First-principles data

crystal & symmetry & system & measured & theory & remark & result \\
\hline
tetragonal H4 Ni1 Sr2 & I4/mmm, No. 139 & - & - & SevenNet-l3i5+D3(BJ) (machine-learned potential) & - & Hill-averaged shear modulus G_H 18.43 GPa; Young's modulus (Voigt–Reuss–Hill average) 46.55 GPa; elastic constant C11 57.76 GPa; elastic constant C12 23.36 GPa; elastic constant C13 23.17 GPa; elastic constant C33 43.10 GPa \\
rhombohedral C3 Ge7 Si4 & R3m, No. 160 & +2.4% equibiaxial strain in (0001) & - & GFN1-xTB (tight binding) & - & D(E) averaged from about 0.4 eV below to about 0.4 eV above E_F 0.124 states/eV per atom \\
orthorhombic Ag1 H4 K3 & Imm2, No. 44 & - & - & N12-SX & - & calculated bandgap 2.90 eV \\
monoclinic O8 S2 Sn1 & C2/m, No. 12 & at p = 1 GPa & - & DD-RSH-CAM & - & calculated direct band gap 7.323 eV \\
monoclinic C₆H₁₄N₄O₆ & P2₁/c, No. 14 & +1.5% equibiaxial strain in (100) & - & r²SCANh & - & calculated direct band gap 4.451 eV \\
tetragonal Mg1 O6 Sn2 Zn3 & P4mm, No. 99 & - & - & rev-vdW-DF2 & - & cell volume per atom 16.0 Å³ per atom \\
ilmenite-type MgGeO₃ & - & -1% axial strain in the [11̄00] direction & unstrained MgGeO3 (R-3): volume 9.67 Å³/atom (diffraction) & optPBE-vdW & - & cell volume per atom 10.0 Å³ per atom \\
rhombohedral Cs3 H3 Mo1 O3 & R3, No. 146 & -1% axial strain in the [11̄00] direction & - & r2SCAN & - & conduction-band effective mass 1.17 mₑ \\
triclinic C₁₀H₈Br₂F₂Sb₂Pt & P1̄, No. 2 & - & - & sX-LDA & - & calculated bandgap 0.75 eV \\
monoclinic Co1 Sb1 Ti2 & P2₁/m, No. 11 & in the unit cell of Zr₂CoSb & - & HSE06 & - & D(E) averaged from about 0.2 eV below to about 0.2 eV above E_F 0.436 states/eV per atom \\
monoclinic Co4 Fe3 Pd1 & Pm, No. 6 & - & - & LDA & - & D(E) averaged from about 0.2 eV below to about 0.2 eV above E_F 0.952 states/eV per atom; spin polarization ratio near the Fermi energy -56.10 %; largest single-site spin moment (m_max) 2.582 μ_B \\
tetragonal Fe1 In1 N1 V2 & P4/mmm, No. 123 & in the unit cell of FeCo₂InN & - & r2SCAN & - & D(E) averaged from about 0.2 eV below to about 0.2 eV above E_F 0.664 states/eV per atom; spin polarization ratio near the Fermi energy -32.73 %; Hill-averaged shear modulus G_H 113.4 GPa; Young's modulus (Voigt–Reuss–Hill average) 299.6 GPa; elastic constant C11 465.3 GPa; elastic constant C12 212.6 GPa \\
orthorhombic Ga2 Se1 Te1 & Ima2, No. 46 & - & - & PBEsol & - & density 5.905 g/cm^3; average nearest-neighbor distance 2.677 Å; a-axis lattice constant 6.367 Å; lattice constant b 7.809 Å; cell length c 7.827 Å; average distance from the Ga site to the atoms in its nearest-neighbour shell 3.059 Å \\
tetragonal Ag2 F4 Zn1 & I4/mmm, No. 139 & - & - & HSE06 & - & calculated bandgap 2.99 eV \\
tetragonal Cd1 Cs2 Ge1 Te4 & I4̄2m, No. 121 & - & - & MACE-MPA-0 (machine-learned potential) & - & heat of formation -0.62 eV per atom \\
trigonal S8 Ta1 V2 W1 & P3m1, No. 156 & - & - & r²SCAN+D3(BJ) & - & D(E) averaged from about 0.4 eV below to about 0.4 eV above E_F 0.268 states/eV per atom; spin polarization ratio near the Fermi energy -32.08 %; Hill-averaged shear modulus G_H 34.16 GPa; Young's modulus (Voigt–Reuss–Hill average) 84.77 GPa; elastic constant C11 206.8 GPa; elastic constant C12 59.41 GPa \\
trigonal Al4 As1 Bi5 Ga2 & P3m1, No. 156 & +2% equibiaxial strain in (112̄0) & - & PBEsol & - & a-axis lattice constant 4.463 Å; cell length c 21.98 Å; density 6.096 g/cm^3; average nearest-neighbor distance 2.685 Å; distance from arsenic to the closest atom in its first coordination shell 2.498 Å; longest As bond length in the first coordination shell 2.675 Å \\
orthorhombic Ru1 Sc1 Ta1 & Pmmm, No. 47 & in the unit cell of HfScRu & - & LDA & - & D(E) averaged from about 0.4 eV below to about 0.4 eV above E_F 0.856 states/eV per atom \\
Rb2SrCdP2 & P-4m2 & - & - & r2SCAN & - & conduction-band effective mass 0.17 mₑ \\
tetragonal Co1 Ga1 Mg1 & P4/nmm, No. 129 & - & - & PBEsol & - & density 5.471 g/cm^3; average nearest-neighbor distance 2.474 Å; a-axis lattice constant 3.922 Å; cell length c 6.036 Å; average nearest-neighbor distance at the 4-coordinate Ga site 2.354 Å \\
tetragonal La2 Mg2 O1 Sb2 & I4/mmm, No. 139 & - & - & PBEsol & - & heat of formation -1.41 eV per atom \\
trigonal Co3 Ni4 Pt3 & P3m1, No. 156 & in the unit cell of Fe₃Co₃Ni₄ & - & r2SCAN & - & magnetic moment per atom 0.85 μB/atom \\
trigonal S3 Y2 & P3̄m1, No. 164 & - & - & PBEsol & - & bulk modulus K 73 GPa \\
orthorhombic Te3 W1 & Cmcm, No. 63 & shear strain of +3.6% between the [001] and [100] directions & - & r2SCAN & - & calculated bandgap 0.00 eV \\
monoclinic Ba1 Ca5 O6 & C2/m, No. 12 & +3% biaxial strain parallel to (001), zero out-of-plane strain & - & PBEsol & - & half-trace of the in-plane stress tensor (compression negative) 6.586 GPa \\
Ti5Fe4Rh & P4/mmm & - & - & r2SCAN & doubtful & D(E) averaged from about 0.2 eV below to about 0.2 eV above E_F 0.570 states/eV per atom; spin polarization ratio near the Fermi energy 4.73 %; Hill-averaged shear modulus G_H 70.25 GPa; Young's modulus (Voigt–Reuss–Hill average) 152.9 GPa; elastic constant C11 182.9 GPa; elastic constant C12 2.50 GPa \\
trigonal Al2 Ba2 O9 Sn1 Sr1 & P3̄m1, No. 164 & - & - & N12 & - & D(E) averaged from about 0.4 eV below to about 0.4 eV above E_F 0.721 states/eV per atom \\
ScSiO & R-3m & on the lattice of YSiO & - & PBEsol & doubtful: the gap is so narrow that the bands may be crossed or inverted & calculated direct band gap 0.723 eV \\
SrCu & P63/mmc & - & - & HSE06 & - & D(E) averaged from about 0.2 eV below to about 0.2 eV above E_F 0.465 states/eV per atom \\
AgCdCO3H & P-6m2 & - & - & PBEsol & - & Hill-averaged shear modulus G_H 11.49 GPa; Young's modulus (Voigt–Reuss–Hill average) 32.93 GPa; elastic constant C11 111.0 GPa; elastic constant C12 91.88 GPa; elastic constant C13 52.05 GPa \\
InSbSe2 & P4/mmm & - & - & LDA & doubtful: it includes the strain energy of another functional's geometry & heat of formation -0.26 eV per atom \\
alpha-AgGaO₂ & R3̄m, No. 166 & - & AgGaO2 (Pna21): volume 13.59 Å³/atom (293 K, diffraction) & MS-PBEl & - & cell volume per atom 12.3 Å³ per atom \\